Simulation summary

formula	symmetry	case	method	remark	result	expt.
monoclinic InGaO3	#8	uniaxial strain ε = +1.5% along [010]	PBE0@PBE	-	calculated E_gap 3.7 eV	unstrained InGaO3 (β-Ga2O3 type, C2/m): band gap 3.3 eV (approximate)
CuAu-type In0.5Ga0.5As	-	(001) in-plane biaxial strain of +1.6%, no out-of-plane cell relaxation	PBEsol	without LO-TO splitting	highest phonon wavenumber at q = 0 (without LO–TO splitting) 230 cm-1	-
cubic Ni2PdSn	#225	fixed Ni2CuSn cell	PBE	-	D(E) averaged from about 0.2 eV below to about 0.2 eV above EF 0.536 states/eV per atom; average band velocity magnitude at EF 6.168 10⁵ m/s; largest local spin magnetic moment μ_spin 0.000 μ_B	-
tetragonal RbMnSb	#129	-	PBEsol	-	largest local spin magnetic moment μ_spin 3.769 μ_B	ordered moment 4.22 μB (powder, for Mn, 9.9 K, neutron diffraction)
trigonal Au3In	#164	-	vdW-DF	doubtful	D(E) averaged from about 0.2 eV below to about 0.2 eV above EF 0.323 states/eV per atom	-
tetragonal ordered Ga0.125Al0.875As	#115	+2% biaxial strain parallel to (001)	r2SCAN	-	strain energy Es 6.581 meV atom⁻¹; average in-plane stress (tensile positive) 2.255 GPa	-
tetragonal MnNiF4	#115	-	PBE+U	-	formation energy per atom -2.3 eV/atom	-
trigonal ordered Ge0.9375Si0.0625	#156	(0001) in-plane biaxial strain of +2.4%, no out-of-plane cell relaxation	PBE	-	mean nearest-neighbour distance 2.514 Å; shortest Si–X distance (X in the first shell) 2.473 Å; largest Si–ligand distance in the first coordination shell 2.517 Å	-